TaAs2 in P4/nmm
functional: PBEsol
remark: without LO-TO splitting
highest-frequency Γ mode without LO–TO splitting: 255 1/cm
experiment: TaAs2 (monoclinic, C2/m): highest zone-centre phonon 286.3 cm⁻¹ (single crystal, 10 K, polarized Raman scattering)

BaY2Se3 in P-3m1
functional: r2SCAN
remark: without LO-TO splitting
highest-frequency Γ mode without LO–TO splitting: 197 1/cm

PbGe4S2Se3 in R3m
functional: r2SCAN
remark: without LO-TO splitting
highest-frequency Γ mode without LO–TO splitting: 257 1/cm

HfZr2 in P6/mmm
functional: HISS
remark: without LO-TO splitting
highest-frequency Γ mode without LO–TO splitting: 155 1/cm

NaTaOCl4 in C2, -1.6% equibiaxial strain in (100)
functional: MACE-MPA-0+D3(BJ) (machine-learned potential)
remark: without LO-TO splitting
highest-frequency Γ mode without LO–TO splitting: 585 1/cm

Ca2CuO2Cl in R-3m
functional: PET-OMAD-S+D3(BJ) (machine-learned potential)
remark: without LO-TO splitting
highest-frequency Γ mode without LO–TO splitting: 657 1/cm

HgZnSeTe in I212121, at 8 GPa
functional: PBE0-1/3
remark: without LO-TO splitting
highest-frequency Γ mode without LO–TO splitting: 260 1/cm

YAgS2 in P2/m
functional: PBEsol
remark: without LO-TO splitting
highest-frequency Γ mode without LO–TO splitting: 316 1/cm